Computed values

With PBE+U, we obtain for NaPCrO4 in R-3 a volume of 13.6 Å³/atom.
With DFT (PBEsol), we obtain for rhombohedral Al3O6Y in R3, #146 a volume of 9.6 Å³/atom.
Calculations on β-silicon nitride ((0001)-plane biaxial strain: +0.8%) with GFN1-xTB (tight binding) yield a volume of 11.5 Å³/atom. When unstrained Si3N4 (P63/m) is measured, the volume is 10.39 Å³/atom (200 K, diffraction).
Calculations on monoclinic C3Si5 in Pm, #6 (at 6 GPa) with GFN1-xTB (tight binding) yield a volume of 12.2 Å³/atom.